First-principles data

HSE06 run on K2Zn3S4 (space group Ibam) finished: calculated smallest valence-to-conduction band separation at the same k-point = 3.81 eV [experimental value: K2Zn3S4 (P2/c): band gap 3.7 eV (powder, diffuse reflectance)]
HSE06 run on pyrochlore Lu2Ge2O7 (space group Fd-3m, No. 227) finished: calculated smallest valence-to-conduction band separation at the same k-point = 5.50 eV
r²SCAN+rVV10 run on Mg2InNbO6 (space group P-1) finished: calculated smallest valence-to-conduction band separation at the same k-point = 3.60 eV
HSE06 run on monoclinic ZnNa4O3 (space group C2/m, No. 12) finished: calculated smallest valence-to-conduction band separation at the same k-point = 3.10 eV
HSE06 run on rock salt BaSe finished: calculated smallest valence-to-conduction band separation at the same k-point = 3.07 eV [experimental value: smallest direct gap 3.66 eV (NaCl type, single crystal, 2 K, direct gap at X point)]
HSE06 run on BiSb3Se6 (space group Pmn21) finished: calculated smallest valence-to-conduction band separation at the same k-point = 1.43 eV
r²SCAN run on Na2Al2Si3O10 (space group P-1) finished: calculated smallest valence-to-conduction band separation at the same k-point = 5.13 eV
HSE06 run on calcite-type InBO3 finished: calculated smallest valence-to-conduction band separation at the same k-point = 5.28 eV
HSE06 run on tetragonal SnLi4S4 (space group I-42m, No. 121) finished: calculated smallest valence-to-conduction band separation at the same k-point = 3.81 eV [experimental value: SnLi4S4 (orthorhombic, Pnma): band gap 3.54 eV]
r²SCAN+rVV10 run on orthorhombic Ag2Cs2IBr3 (space group Pmma, No. 51) finished: calculated smallest valence-to-conduction band separation at the same k-point = 2.50 eV
r²SCAN run on trigonal MgIBr (space group P-3m1, No. 164) finished: calculated smallest valence-to-conduction band separation at the same k-point = 3.95 eV
r²SCAN run on rhombohedral AcGaO3 (space group R-3c, No. 167) finished: calculated smallest valence-to-conduction band separation at the same k-point = 3.97 eV
HSE06 run on CaAl2Si2-type Mg2BaAs2 (space group P-3m1, No. 164) finished: calculated smallest valence-to-conduction band separation at the same k-point = 2.18 eV, density = 4.13 g/cc, energy relative to competing phases = -124 meV atom⁻¹
HSE06 run on orthorhombic CdBiO2Br (space group Cmcm, No. 63) finished: calculated smallest valence-to-conduction band separation at the same k-point = 3.13 eV
HSE06 run on triclinic DyBO3 (space group P-1, No. 2) (remark: 4f levels left out) finished: calculated smallest valence-to-conduction band separation at the same k-point = 6.76 eV
r²SCAN run on SrAlO(BO3) (space group Pccn) finished: calculated smallest valence-to-conduction band separation at the same k-point = 4.96 eV